{"formula": "CsKLi2Te2", "sg": "P-3m1, no. 164", "xc": "r2SCAN-L", "remark": "doubtful: the cell isn't fully relaxed", "ΔE_f [eV per atom]": -1.16}
{"formula": "BaAu2SiTe4", "sg": "I222, no. 23", "xc": "WC", "volume [Å³ per atom]": 31.2}
{"formula": "B2 potassium hydride", "case": "(001) biaxial strain, ε = -1.2%", "xc": "r2SCAN meta-GGA", "total energy per atom referenced to zero strain [meV per atom]": 0.949, "mean in-plane stress σ_∥ (positive = tensile) [GPa]": -0.685}
{"formula": "In3PO7", "sg": "R3m", "xc": "PET-OMat-S (machine-learned potential)", "C44 [GPa]": 37.52, "ν_H": 0.390, "polycrystalline longitudinal sound velocity [km s⁻¹]": 5.270, "transverse wave speed c_T in a polycrystalline solid [km s⁻¹]": 2.237, "θ_D^el [K]": 309.0}
{"formula": "ZrRh2", "sg": "Fd-3m, no. 227", "xc": "r2SCAN meta-GGA", "volume [Å³ per atom]": 16.4}
{"formula": "Ti2NbIn", "sg": "P4/mmm, no. 123", "xc": "r2SCAN meta-GGA", "intrinsic resistivity at 300 K [μΩ cm]": 41.7}
{"formula": "MgCd3O4", "sg": "P-43m, no. 215", "case": "+1.5% axial strain along [110] at fixed cross-section", "xc": "DFT (PBEsol)", "total energy per atom referenced to zero strain [meV per atom]": 1.545, "σ (uniaxial, tension positive) [GPa]": 2.203}
{"formula": "BeGeN2", "sg": "I-42d, no. 122", "xc": "r2SCAN+D3(BJ)", "computed minimum vertical band gap [eV]": 3.846, "experimental value": "BeGeN2 (Pmc21): band gap 4.9 eV (powder, diffuse reflectance)"}
{"formula": "3R-silver gallium oxide", "case": "applied [11-20]–[0001] shear of +4.5%", "xc": "r2SCAN meta-GGA", "remark": "without LO-TO splitting", "highest phonon wavenumber at q = 0 (without LO–TO splitting) [cm^-1]": 669, "experimental value": "unstrained AgGaO2 (3-layer polytype, R-3m): highest zone-centre phonon 674 cm⁻¹ (powder, Raman)"}
{"formula": "TaAl", "sg": "Cmmm, no. 65", "xc": "PET-OMAD-S (machine-learned potential)", "remark": "doubtful", "volume [Å³ per atom]": 16.3}
{"formula": "W2Al", "sg": "I4/mmm, no. 139", "xc": "HSE06 hybrid DFT", "remark": "without LO-TO splitting", "highest phonon wavenumber at q = 0 (without LO–TO splitting) [cm^-1]": 355}
{"formula": "Ag2Zr2Zn", "sg": "I4/mmm, no. 139", "xc": "DFT (PBEsol)", "remark": "without LO-TO splitting", "highest phonon wavenumber at q = 0 (without LO–TO splitting) [cm^-1]": 199}
{"formula": "KAg2RhF6", "sg": "R-3, no. 148", "xc": "MS2", "computed minimum vertical band gap [eV]": 2.197}
{"formula": "Ti3Pt3Pb2Si", "sg": "P3m1, no. 156", "xc": "PET-OMat-S (machine-learned potential)", "G_H [GPa]": 53.12, "VRH Young's modulus [GPa]": 141.3, "C11 [GPa]": 212.2, "C12 [GPa]": 104.9, "C13 [GPa]": 97.60, "C33 [GPa]": 219.3}
{"formula": "Ga2AlN3", "sg": "P3m1, no. 156", "case": "at 5 GPa", "xc": "QSGW", "computed minimum vertical band gap [eV]": 4.731, "experimental value": "Ga2AlN3 (alloy, P63mc): band gap 4.09 eV (film, photoluminescence peak)"}
{"formula": "KGaGe", "sg": "P63/mmc, no. 194", "xc": "DFT (PBEsol)", "volume [Å³ per atom]": 27.5}
{"formula": "PdPtB2", "sg": "I-4m2, no. 119", "case": "at 4.5 GPa", "xc": "DFT (PBEsol)", "remark": "without LO-TO splitting", "highest phonon wavenumber at q = 0 (without LO–TO splitting) [cm^-1]": 996}
{"formula": "Mg2PdO4", "sg": "Cmmm, no. 65", "xc": "vdW-DF3-opt1", "volume [Å³ per atom]": 10.9}
{"formula": "Sc2SeTe2", "sg": "R-3m, no. 166", "xc": "rVV10", "volume [Å³ per atom]": 28.0}
{"formula": "GaAl2P3", "sg": "P3m1, no. 156", "case": "uniaxial strain ε = -1.6% along [0001]", "xc": "PBEsol on HSE06 bands with spin–orbit coupling", "direction-averaged μ_e at room temperature [cm2/V·s]": 441.8, "electron mobility along the stress direction at room temperature [cm2/V·s]": 366.4, "μ_n (⊥ stress, avg., 300 K) [cm2/V·s]": 479.6, "direction-averaged hole drift mobility at room temperature [cm2/V·s]": 255.4}
{"formula": "CdZnSe2", "sg": "P-4m2, no. 115", "case": "(001) biaxial strain, ε = -1%", "xc": "DFT (PBEsol)", "lowest zone-center optical phonon frequency (negative if imaginary) [cm^-1]": 49.78}
{"formula": "CdSnSeTe", "sg": "P3m1, no. 156", "xc": "r2SCAN+D3(BJ)", "ΔE_f [eV per atom]": -0.33}
{"formula": "Na2Ga2O2SSe", "sg": "Pm, no. 6", "case": "(001) biaxial strain, ε = -1%", "xc": "r2SCAN meta-GGA", "static k value": 6.8}
{"formula": "Ti2Pt2TlSb", "sg": "I-42d, no. 122", "xc": "DFT-LDA", "reciprocal of the direction-averaged inverse hole effective mass [m_0]": 0.723}
{"formula": "TiSi2C3", "sg": "P3m1, no. 156", "case": "at 5 GPa", "xc": "HSE06 hybrid DFT", "computed E_g [eV]": 2.00}
{"formula": "CdCu2ZnO4", "sg": "P-42m, no. 111", "xc": "MACE-MPA-0 (machine-learned potential)", "ΔE_f [eV per atom]": -0.91}
{"formula": "NaRhS2", "sg": "P-3m1", "xc": "TASK", "reciprocal of the direction-averaged inverse hole effective mass [m_0]": 1.268}
{"formula": "TaNiCuAl", "sg": "F-43m, no. 216", "xc": "DFT-LDA", "lowest zone-center optical phonon frequency (negative if imaginary) [cm^-1]": 148.7}
{"formula": "MgCdSe2", "sg": "P4/mmm, no. 123", "xc": "DFT (PBEsol)", "lowest zone-center optical phonon frequency (negative if imaginary) [cm^-1]": 49.07}
{"formula": "CaCuRuGe2", "sg": "I-4m2, no. 119", "xc": "optB86b-vdW", "ΔE_f [eV per atom]": -0.39}
{"formula": "tetragonal zircon BiVO4", "sg": "I41/amd", "case": "+1.5% uniaxial strain along [001]", "xc": "DFT (PBEsol)", "volume [Å³ per atom]": 14.3, "experimental value": "unstrained BiVO4 (I41/amd): volume 14.63 Å³/atom (diffraction)"}
{"formula": "Cs2KRbAu2P2", "sg": "Pm, no. 6", "case": "at 2 GPa", "xc": "DFT (PBEsol)", "computed minimum vertical band gap [eV]": 0.692}